DFT results

Compound & Space group & System & Functional & Result & expt. \\
\hline
ordered Cd$_{0.5}$Zn$_{0.5}$S & P3m1 & - & GGA-PBEsol & Hill shear modulus 22.59 GPa; VRH-averaged elastic modulus E 60.97 GPa; C11 95.27 GPa; C12 51.92 GPa; C13 47.51 GPa & - \\
ordered Sn$_{0.0625}$Si$_{0.4375}$Ge$_{0.5}$ & Pm & - & PET-OMat-S (machine-learned potential) & Hill shear modulus 48.14 GPa; VRH-averaged elastic modulus E 116.8 GPa & - \\
Mn$_3$GaN & Pm-3m & - & PET-OMat-S (machine-learned potential) & Hill shear modulus 71.46 GPa; VRH-averaged elastic modulus E 185.4 GPa; C11 269.9 GPa; C12 93.56 GPa; C44 62.07 GPa; ν (Hill average) 0.297 & - \\
RuNiSi & F-43m & - & r²SCAN & Hill shear modulus 8.15 GPa; VRH-averaged elastic modulus E 24.15 GPa; C11 228.2 GPa; C12 200.5 GPa; C44 5.62 GPa & - \\
HfMo$_2$SnS$_8$ & C2/m & - & PET-OMAD-S (machine-learned potential) & Hill shear modulus 23.58 GPa; VRH-averaged elastic modulus E 58.56 GPa & - \\
Li$_2$Cr$_2$CS & P4mm & - & MACE-MPA-0 (machine-learned potential) & Hill shear modulus 25.38 GPa; VRH-averaged elastic modulus E 65.84 GPa; C11 116.3 GPa; C12 27.72 GPa; C13 31.09 GPa; C33 80.15 GPa & - \\
ZrTi2N3 & I4/mmm & - & PET-OMat-S (machine-learned potential) & Hill shear modulus 140.0 GPa; VRH-averaged elastic modulus E 354.4 GPa; C11 445.1 GPa; C12 193.8 GPa; C13 131.2 GPa; C33 469.3 GPa & - \\
β-Co & - & - & EAM (force field) & Hill shear modulus 59.59 GPa; VRH-averaged elastic modulus E 160.5 GPa; C11 212.2 GPa; C12 156.4 GPa; C44 98.42 GPa; ν (Hill average) 0.347 & Young's modulus 199.7 GPa (β (fcc), 298 K), C11 225 GPa (298 K), C12 160 GPa (298 K), C44 92 GPa (298 K), Poisson's ratio 0.337 (β (fcc), 298 K); Co (P63/mmc): shear modulus 76.532 GPa \\
Hg2Cd2S3Se & P3m1 & - & PET-OMat-S (machine-learned potential) & Hill shear modulus 16.13 GPa; VRH-averaged elastic modulus E 43.59 GPa; C11 71.56 GPa; C12 40.82 GPa; C13 33.36 GPa; C33 80.18 GPa & - \\
SiSnGe$_2$O$_8$ & P2/m & - & SevenNet-0 (machine-learned potential) & Hill shear modulus 116.9 GPa; VRH-averaged elastic modulus E 298.1 GPa & - \\
InGa3TeSe3 & P3m1 & - & MACE-MPA-0+D3(BJ) (machine-learned potential) & Hill shear modulus 17.79 GPa; VRH-averaged elastic modulus E 44.36 GPa; C11 72.37 GPa; C12 23.91 GPa; C13 11.04 GPa; C33 40.90 GPa & - \\
CaSrHfTiO$_6$ & Pmm2 & - & GGA-PBEsol & Hill shear modulus 60.05 GPa; VRH-averaged elastic modulus E 156.6 GPa & - \\
Hg3Sb & Pmm2 & on the lattice of Ag3Sb & PET-OMat-S (machine-learned potential) & Hill shear modulus 13.64 GPa; VRH-averaged elastic modulus E 39.74 GPa; ν (Hill average) 0.457; polycrystalline P-wave velocity 3.390 km s⁻¹; polycrystalline transverse sound velocity 0.958 km s⁻¹; Debye temperature from elastic constants 119.4 K & - \\
clausthalite (PbSe) & - & - & GGA-PBEsol & Hill shear modulus 29.13 GPa; VRH-averaged elastic modulus E 73.61 GPa; C11 135.2 GPa; C12 10.17 GPa; C44 16.49 GPa & shear modulus 25.4 GPa, Young's modulus 65.2 GPa (300 K, from measured sound speeds, ultrasonic pulse-echo), C11 124 GPa (cubic), C12 19 GPa (cubic), C44 15.9 GPa (rock salt, 298 K) \\
Ga2AlSb3 & P3m1 & - & PET-MAD-S 1.6 (machine-learned potential) & Hill shear modulus 27.42 GPa; VRH-averaged elastic modulus E 69.47 GPa; C11 91.77 GPa; C12 31.10 GPa; C13 25.61 GPa; C33 98.25 GPa & - \\
LaAs & F-43m & - & MACE-MPA-0 (machine-learned potential) & Hill shear modulus 2.23 GPa; VRH-averaged elastic modulus E 6.58 GPa; energy difference ΔE vs. the rock salt (B1) structure 503.1 meV per atom & - \\
ordered Ge$_{0.75}$Si$_{0.25}$ & P-4m2 & - & SevenNet-0 (machine-learned potential) & Hill shear modulus 23.69 GPa; VRH-averaged elastic modulus E 62.63 GPa; C11 90.35 GPa; C12 40.68 GPa; C13 43.89 GPa; C33 90.15 GPa & - \\
B$_3$NPAs & P3m1 & - & GGA-PBE & Hill shear modulus 83.67 GPa; VRH-averaged elastic modulus E 215.5 GPa; C11 261.8 GPa; C12 168.9 GPa; C13 51.25 GPa; C33 460.6 GPa & - \\
ordered In$_{0.5}$Ga$_{0.5}$Se & R3m & - & SevenNet-l3i5+D3(BJ) (machine-learned potential) & Hill shear modulus 12.36 GPa; VRH-averaged elastic modulus E 32.45 GPa; C11 67.82 GPa; C12 33.74 GPa; C13 10.30 GPa; C33 37.01 GPa & - \\
K$_2$Li$_8$NbVO$_{10}$ & P1 & - & PET-OMat-S (machine-learned potential) & Hill shear modulus 42.38 GPa; VRH-averaged elastic modulus E 104.9 GPa; ν (Hill average) 0.237; polycrystalline P-wave velocity 6.423 km s⁻¹; polycrystalline transverse sound velocity 3.769 km s⁻¹; Debye temperature from elastic constants 558.1 K & - \\
willemite-II Si$_3$N$_4$ & - & - & PET-OMat-S (machine-learned potential) & Hill shear modulus 162.0 GPa; VRH-averaged elastic modulus E 399.9 GPa; C11 392.4 GPa; C12 179.5 GPa; C44 214.8 GPa & Si3N4 (P63/m): Young's modulus 310 GPa (ceramic, hot-pressed, Si3N4 > 95%); Si3N4 (phase not stated): shear modulus 123 GPa (isotropic average) \\
In$_2$GaAs$_3$ & I-4m2 & - & GGA-PBEsol & Hill shear modulus 30.05 GPa; VRH-averaged elastic modulus E 77.11 GPa; C11 104.2 GPa; C12 26.70 GPa; C13 45.89 GPa; C33 87.35 GPa & - \\
TlI & Cmcm & - & rev-vdW-DF2 & Hill shear modulus 7.35 GPa; VRH-averaged elastic modulus E 19.19 GPa; ν (Hill average) 0.305 & - \\
ZrNi$_3$GeSi$_3$ & Pm & - & MACE-MPA-0 (machine-learned potential) & Hill shear modulus 43.98 GPa; VRH-averaged elastic modulus E 119.4 GPa; ν (Hill average) 0.357; polycrystalline P-wave velocity 5.663 km s⁻¹; polycrystalline transverse sound velocity 2.670 km s⁻¹; Debye temperature from elastic constants 368.8 K & - \\
NbVGa6 & C2/m & - & MACE-MPA-0 (machine-learned potential) & Hill shear modulus 73.50 GPa; VRH-averaged elastic modulus E 184.1 GPa & - \\
zinc blende AlP & F-43m & - & PBE+D3(BJ) & Hill shear modulus 46.98 GPa; VRH-averaged elastic modulus E 119.8 GPa; C11 130.4 GPa; C12 67.72 GPa; C44 61.63 GPa & - \\
CoAl$_3$ & P-6m2 & - & MEAM (force field) & Hill shear modulus 36.90 GPa; VRH-averaged elastic modulus E 99.66 GPa; C11 170.6 GPa; C12 109.4 GPa; C13 81.56 GPa; C33 132.4 GPa & - \\
MoZr$_2$N$_3$ & P-3m1 & - & PET-MAD-S 1.6 (machine-learned potential) & Hill shear modulus 87.22 GPa; VRH-averaged elastic modulus E 233.1 GPa; C11 339.6 GPa; C12 188.3 GPa; C13 174.0 GPa; C33 380.9 GPa & - \\
cubic CsCdCl$_3$ & Pm-3m & - & PET-OMat-S (machine-learned potential) & Hill shear modulus 14.25 GPa; VRH-averaged elastic modulus E 36.74 GPa; C11 52.18 GPa; C12 17.35 GPa; C44 12.46 GPa; ν (Hill average) 0.289 & - \\
Mg$_3$SeTe$_2$ & Imm2 & - & MACE-MPA-0 (machine-learned potential) & Hill shear modulus 14.13 GPa; VRH-averaged elastic modulus E 37.96 GPa; ν (Hill average) 0.344; polycrystalline P-wave velocity 4.077 km s⁻¹; polycrystalline transverse sound velocity 1.990 km s⁻¹; Debye temperature from elastic constants 210.6 K & - \\
CaCoNiP$_2$ & I-4m2 & - & MACE-MPA-0 (machine-learned potential) & Hill shear modulus 66.91 GPa; VRH-averaged elastic modulus E 163.8 GPa; C11 231.7 GPa; C12 41.25 GPa; C13 58.67 GPa; C33 131.3 GPa & - \\
Ni$_2$In$_2$Bi & P3m1 & - & PET-OMat-S (machine-learned potential) & Hill shear modulus 10.35 GPa; VRH-averaged elastic modulus E 29.62 GPa; C11 114.1 GPa; C12 62.88 GPa; C13 60.98 GPa; C33 70.73 GPa & - \\